NbPt₂ [Immm, No. 71], +1.5% [100]/[001] shear strain by PET-OMAD-S (machine-learned potential) => lowest optical phonon at the zone centre (negative if imaginary) 102.0 cm⁻¹
Ti3Mo [Immm] by PET-OMAD-S (machine-learned potential) => bulk modulus 120 GPa
Hf2RuZn [P4/mmm] by AM05 => density of states within about 0.2 eV of the Fermi level 0.385 states/eV per atom, mean Fermi velocity 3.575 10⁵ m/s
Ca2MgTe3 [P-3m1] by PBEsol => elastic constant C13 29.29 GPa, elastic constant C33 73.09 GPa, elastic constant C44 30.59 GPa, Poisson's ratio (Hill average) 0.253, longitudinal speed of sound in a polycrystal 4.115 km/s, transverse speed of sound in a polycrystal 2.368 km/s
BI3 [P63/m], at 8 GPa by LDA => lowest optical phonon at the zone centre (negative if imaginary) 56.80 cm⁻¹
aluminium orthophosphate (AlPO₄) [P2₁, No. 4], (001) in-plane biaxial strain of +1.2% by PBEsol (remark: without LO-TO splitting) => top optical phonon 1243 cm⁻¹
Ca₂PtP [Amm2, No. 38] by r²SCAN => density of states within about 0.2 eV of the Fermi level 0.578 states/eV per atom, mean Fermi velocity 2.965 10⁵ m/s, Drude plasma energy (mean over directions) 2.791 eV, resistivity times mean free path, ρλ (mean over directions) 23.84 10⁻¹⁶ Ω m²
Mn₇Pd [Im3̄m, No. 229] by PBEsol => density of states within about 0.2 eV of the Fermi level 1.627 states/eV per atom, spin polarisation near the Fermi level 66.42 %, elastic constant C11 135.1 GPa, elastic constant C12 143.6 GPa, elastic constant C44 120.3 GPa, largest spin moment on one atom 2.684 μB
Mg₂NH [R3̄m, No. 166] by PBEsol => volume 13 Å³ per atom
orthorhombic caesium lead bromide, uniaxial strain ε = +1.6% along [010] by r²SCAN => lowest optical phonon at the zone centre (negative if imaginary) 19.18 cm⁻¹, mean electronic relative permittivity 3.630, long-wavelength refractive index (mean over directions) 1.905
Ba₄PbO₅ [I4, No. 79] by r²SCAN => energy of formation -2.5 eV per atom
SnPtS₂Se₂ [Cm, No. 8] by rev-vdW-DF2 => energy of formation -0.4 eV per atom
Ba2LaZrO6 [C2/m], at 4 GPa by PET-MAD-S 1.6 (machine-learned potential) => lowest optical phonon at the zone centre (negative if imaginary) 71.06 cm⁻¹
VBiO₅ [C2/c, No. 15] by PET-OMAD-S (machine-learned potential) => bulk modulus 38 GPa
Hf₂Ti₂CN₃ [P3m1, No. 156] by r²SCAN => density 9.739 g/cm³, mean distance to the nearest neighbour 2.187 Å, lattice constant a 3.070 Å, lattice constant c 10.58 Å, mean distance from the Ti site to its 6 nearest neighbours 2.179 Å
Zn4SSe2Te [Pmm2] by HSE06 => longest distance from Te to its first shell of neighbours 2.611 Å
Pd₆SnPb [Fm3̄m, No. 225] by PBEsol => energy of formation -0.4 eV per atom
ZrCu₂ [Cmcm, No. 63] by PBEsol => lowest optical phonon at the zone centre (negative if imaginary) 59.00 cm⁻¹
ordered ZnSi₀.₅Ge₀.₅N₂ [Pc, No. 7] by r²SCAN => mean electronic relative permittivity 5.102, long-wavelength refractive index (mean over directions) 2.259
ordered Ga₁.₅Al₀.₅NP [Cmm2, No. 35] by revTPSS (remark: doubtful: it includes the strain energy of another functional's geometry) => energy of formation -0.3 eV per atom
PtPdNi₂Si₂ [P4mm, No. 99] by PBEsol => lowest optical phonon at the zone centre (negative if imaginary) 107.0 cm⁻¹, resistivity from phonons at 300 K (in the basal plane) 10.37 μΩ cm, resistivity from phonons at 300 K (along c) 13.18 μΩ cm, electron-phonon coupling constant λ 0.121, electrons' mean free path at 300 K 25.64 nm
BaZnIn₂Ge [Imm2, No. 44] by PBEsol => lowest optical phonon at the zone centre (negative if imaginary) -31.93 cm⁻¹
Ga₂AlBP₄ [R3m, No. 160], (112̄0) in-plane biaxial strain of -0.75% by r²SCAN (remark: doubtful) => static permittivity 11
open-framework Si (Si24) [Cmcm], +3.38% shear strain between [010] and [001] by LDA (remark: without LO-TO splitting) => top optical phonon 533 cm⁻¹ [measured: unstrained Si (diamond cubic, Fd-3m): highest zone-centre phonon 520 cm⁻¹ (single crystal, micro-Raman)]